## Si3CO8 (C2), +0.75% biaxial strain in the (001) plane
PBE+D3 results
average electron effective mass: 0.67 m_e

## cubic zirconium(IV) oxide (Fm-3m)
MS2 results
average electron effective mass: 0.84 m_e

## gamma-CuI (F-43m), -0.75% biaxial strain in the (111) plane
DFT (r2SCAN) results
average electron effective mass: 0.18 m_e
expt.: unstrained CuI (F-43m): electron mass 0.3 m_e (quoted handbook value)

## Ruddlesden-Popper Sr2MnO4
DFT (r2SCAN) results
remark: doubtful
average electron effective mass: 0.39 m_e

## Pb2TiHfO6 (P4/mmm)
DFT-PBEsol results
remark: doubtful
average electron effective mass: 0.75 m_e

## SrGa2As2 (P21/c), -2% biaxial strain in the (001) plane
DFT-PBEsol results
average electron effective mass: 0.29 m_e

## Cd2As3I (C2/c), +4.5% biaxial strain in the (001) plane
DFT-PBE results
average electron effective mass: 0.30 m_e

## Y6InAlN8 (P-42m)
DFT (r2SCAN) results
average electron effective mass: 0.29 m_e

## PbTiBr6, freestanding sheet, uniaxial Δa/a_0 = +1.6%, with a the shortest lattice vector
GLLB-SC results
remark: doubtful
average electron effective mass: 3.35 m_e

## SrCaTi2O6 (I-42m)
DFT-PBE results
remark: doubtful
average electron effective mass: 0.85 m_e

## 3R-gallium monoselenide, under biaxial strain of +1% in the (0001) plane
PBE+D3 results
average electron effective mass: 0.09 m_e
expt.: unstrained GaSe (phase not stated): electron mass 1.6 m_e (along c)

## SrAl2TiO6 (R32), at 2.5 GPa
DFT-PBEsol results
remark: doubtful
average electron effective mass: 1.81 m_e

## HfGe3O8 (P-42m)
DFT-PBEsol results
average electron effective mass: 0.26 m_e

## Ga4Al4Sb3As5 (Pm)
RPBE results
remark: doubtful: the gap is so narrow that the bands may be inverted
average electron effective mass: 0.08 m_e

## Li7TaO6 (R3), under biaxial strain of +0.5% in the (0001) plane
DFT-PBEsol results
remark: doubtful: the differences between the cells may be largely numerical noise or rounding
average electron effective mass: 2.40 m_e

## Cs2PdF6 (Fm-3m), uniaxial strain ∥ [111]: -2%
DFT (r2SCAN) results
average electron effective mass: 3.23 m_e

## Sb2Se2Te, freestanding sheet, isotropic in-plane strain of -0.8%
PBE+D3(BJ) results
average electron effective mass: 0.12 m_e

## Cs6ZnSnTe6 (Cm)
DFT-PBE results
remark: doubtful
average electron effective mass: 0.58 m_e

## GaAlAsP (Cm), uniaxial strain ∥ [100]: +1.5%
DFT-PBEsol results
average electron effective mass: 0.36 m_e

## CaLiAs (P-62m)
MS2 results
average electron effective mass: 0.32 m_e

## bromine(III) fluoride (BrF3) (Cmc21)
PBE+D3 results
average electron effective mass: 1.49 m_e

## lithium aluminum nitride (Li3AlN2) (I41/amd)
DFT-PBEsol results
average electron effective mass: 0.15 m_e

## Na2MgSe2 (Ibam), uniaxial strain ∥ [001]: -2.4%
DFT (LDA) results
average electron effective mass: 0.20 m_e

## GeTi3O8 (P312), uniaxial strain ∥ [0001]: -4.5%
DFT-PBEsol results
average electron effective mass: 1.56 m_e